DFT results

trigonal Hg₂SSe in P3m1 / PBE / bulk modulus 45 GPa
rhombohedral SnSi₃ in R3̄m / r²SCAN / density 3.397 g/cm³ / mean distance to the nearest neighbour 2.532 Å / lattice constant a 4.907 Å / lattice constant c 14.28 Å / mean distance from the Sn site to its 6 nearest neighbours 2.769 Å
rock-salt lead monoselenide, at 4 GPa / GFN1-xTB (tight binding) / volume 25 Å³ per atom [experimental value: PbSe (Fm-3m) at ambient pressure: volume = 28.71 Å³/atom (diffraction)]
tetragonal ThRu₂Ge₂ in I4/mmm, -0.8% [110] uniaxial strain / PET-OMat-S (machine-learned potential) / energy relative to the unstrained cell 0.822 meV/atom / uniaxial stress, positive in tension -1.813 GPa
cubic BaF2 in Fm-3m / SevenNet-0 (machine-learned potential) / energy of formation -3.9 eV per atom [experimental value: formation enthalpy = -1207.1 kJ/mol (298 K)]
rhombohedral cadmium dichloride in R3̄m, +3% (0001) biaxial strain / PET-MAD-S 1.6+D3(BJ) (machine-learned potential) / volume 25 Å³ per atom [experimental value: unstrained CdCl2 (R-3m): volume = 24.94 Å³/atom (diffraction)]
ZrPtS2Se2, sheet, +3% uniaxial strain in its plane, at right angles to a shortest lattice vector / TPSS (remark: doubtful) / ionization potential 5.5 eV
trigonal In₂AlN₃ in P3m1, ε_biax = +2% in the (0001) plane, all other strains zero / PBEsol+D3 / calculated smallest direct gap 0.362 eV